DFT results

crystal & space group & case & theory & theoretical widest gap in the density of states around E$_F$ [eV] & theoretical gap between the highest occupied and lowest unoccupied levels [eV] & experimental value \\
\hline
cation-ordered wurtzite Zn$_3$WN$_4$ & - & Bi at the Zn position (Bi$_{\mathrm{Zn}}$) (site 2 of 2), 1/12 substitution & DFT-PBEsol & 1.298 & 0.000 & undoped Zn3WN4 (Pmn21): band gap 4.0 eV (powder, diffuse reflectance) \\
ordered ReSe0.5Te1.5 & No. 2 & - & DD-RSH-CAM & 0.783 & 0.783 & - \\